Computed values

- VNb₂C₂ (P3m1): r2SCAN atomic volume 12.2 Å^3/atom
- Mn₃HF₅ (Pmn2₁): r2SCAN atomic volume 12.5 Å^3/atom
- Co₂CrMo₃B₄ (C2): r2SCAN atomic volume 9.8 Å^3/atom
- PCl₁₃ (I-4): r²SCAN+D4 atomic volume 30.2 Å^3/atom
- SrCoGe2O6 (R3): r²SCAN+U atomic volume 11.2 Å^3/atom
- Cr₂CsF₆ (F222): r²SCAN+U atomic volume 18.4 Å^3/atom
- Al₄GaCoZr (P4/mmm): r2SCAN atomic volume 15.8 Å^3/atom
- LiNa₂As (P6₃/mmc): r²SCAN+rVV10 atomic volume 21.2 Å^3/atom
- YCa₂N₂ (P-3m1): r2SCAN atomic volume 19.9 Å^3/atom
- CaNb2O4 (Pnnm): PBE atomic volume 12.8 Å^3/atom; vs lab value: CaNb2O4 (Pbcm): volume = 12.55 Å³/atom (diffraction)
- Ca2RuRhIn2 (P21/m), no spin: r2SCAN atomic volume 21.9 Å^3/atom
- ScPbCsSe₃ (Cmcm): r²SCAN+rVV10 atomic volume 34.6 Å^3/atom